First-principles data

Tl2AgZnF6 [I4/mmm] was studied in r²SCAN, where its volume equals 15.5 Å³ per atom. Within r²SCAN, EuHg [Pm-3m] is found to have a volume of 28.7 Å³ per atom. Experimentally, it has a volume of 29.21 Å³/atom (diffraction). SrRu2Ge2B [P4/mmm, tetragonal] was studied in r²SCAN, where its volume equals 16.5 Å³ per atom. C13H24OS2 [P21, monoclinic] was studied in r²SCAN+rVV10, where its volume equals 8.2 Å³ per atom. Within r²SCAN, RuPtGaAl [F-43m, cubic] is found to have a volume of 13.8 Å³ per atom. Mg4GaSn3 [Pmm2, orthorhombic] was studied in r²SCAN, where its volume equals 23.8 Å³ per atom. Within r²SCAN, Ag3HfF9 [Cc, monoclinic] is found to have a volume of 13.8 Å³ per atom. Within r²SCAN, ScIrGa [Pnma] is found to have a volume of 16.9 Å³ per atom. Within r²SCAN+rVV10, CaLaAgSe2S [Cmcm] is found to have a volume of 24.8 Å³ per atom. BaMgInGa2 [I-4m2, tetragonal] was studied in r²SCAN, where its volume equals 25.4 Å³ per atom. Within r²SCAN, LiYb4AuO8 [Cmmm] is found to have a volume of 12.1 Å³ per atom. Ba3Ga4Al2 [C2/m, monoclinic] was studied in r²SCAN, where its volume equals 28.3 Å³ per atom. Within r²SCAN+rVV10, Fr5ClF4 [C2/m, monoclinic] is found to have a volume of 31.0 Å³ per atom. RbMgRuBr6 [P312, trigonal] was studied in r²SCAN+rVV10, where its volume equals 32.5 Å³ per atom. Within r²SCAN, LaAg3Ga2 [Cmmm, orthorhombic] is found to have a volume of 20.1 Å³ per atom. Rb3Mg2Cl7 [I4/mmm, tetragonal] was studied in r²SCAN+rVV10, where its volume equals 26.6 Å³ per atom. La2Pt4Al3 [Cmce, orthorhombic] was studied in r²SCAN, where its volume equals 19.1 Å³ per atom. Within r²SCAN, Mg4NiPd2 [R-3m] is found to have a volume of 17.1 Å³ per atom. Tl3Ce2SnS6 [C2/m] was studied in r²SCAN+rVV10, where its volume equals 27.2 Å³ per atom. Within r²SCAN+rVV10, TlAg2InTe4 [I-4, tetragonal] is found to have a volume of 34.0 Å³ per atom. Cs3KMo2S8 [P-3m1, trigonal] was studied in r²SCAN+rVV10, where its volume equals 33.0 Å³ per atom. Sr2BiScO6 [P21/c, monoclinic] was studied in r²SCAN, where its volume equals 13.8 Å³ per atom. Within r²SCAN+rVV10, CsRb2Pb2Br7 [C2/m, monoclinic] is found to have a volume of 41.1 Å³ per atom. Mg2PdAu8 [C2/m, monoclinic] was studied in r²SCAN, where its volume equals 17.1 Å³ per atom.